First-principles data

Compound	Symmetry	Case	Theory	Cell volume per atom [A^3/atom]	measured
orthorhombic B3PAsSb	Imm2	-	LDA	13.9	-
tetragonal CaAl2HfO6	I-42m	-	r²SCAN	9.7	-
trigonal GaAlPSb	P3m1	+3% (0001) biaxial strain	r2SCAN+rVV10	25.7	-
cubic Hf3N4	I-43d	+0.8% (001) biaxial strain	PBEsol	15.1	-
tetragonal Ga6P5As	P-4m2	uniaxial strain ε = +1% along [100]	GFN1-xTB (tight binding)	22.8	-
tetragonal Gd2Ti2O5Se2	I4/mmm	-	PBE+U	16.3	-
hexagonal In2GaAlO6	P-6m2	-1% (11-20) biaxial strain	PBEsol	11.1	-
PdTaNbS6	Cm	+2.25% uniaxial strain along [010]	PBE+D3(BJ)	18.8	-
hexagonal InAlO3	P63/mmc	-	SevenNet-l3i5 (machine-learned potential)	11.3	-
hexagonal HCdOCl	P63mc	uniaxial strain ε = +1.2% along [11-20]	PBE	16.1	unstrained HCdOCl (P63mc): volume 14.87 Å³/atom (diffraction)
tetragonal Pb2RuSnO6	P4/mmm	external pressure of 15 GPa	PBE	12.3	-
CsMgCl3	P63/mmc	-	PET-OMat-S (machine-learned potential)	30.1	-
rhombohedral GaAlN2	R3m	ordering with R3m symmetry, 50% of pairs unlike	PBEsol	10.9	-
cinnabar HgTe	-	-	PET-OMat-S+D3(BJ) (machine-learned potential)	30.4	HgTe (F-43m): volume 33.50 Å³/atom (diffraction)
Hf3SnO8	P-4m2	-	PET-MAD-S 1.6+D3(BJ) (machine-learned potential)	11.1	-
cubic TiO2	Fd-3m	+1.5% (001) biaxial strain	PET-OMAD-S (machine-learned potential)	24.2	unstrained TiO2 (P42/mnm): volume 10.39 Å³/atom (diffraction)